First-principles data

[SevenNet-0+D3(BJ) (machine-learned potential)] wurtzite gallium(III) phosphide, uniaxial strain ε = +0.5% along [11-20]: volume = 20.2 Å³ per atom; vs measured: unstrained GaP (F-43m): volume = 20.24 Å³/atom (diffraction)
[GW (G₀W₀@PBEsol)] InAl3Sb4 (space group Pmm2), -2.25% biaxial strain in the (100) plane: calculated smallest direct gap = 1.196 eV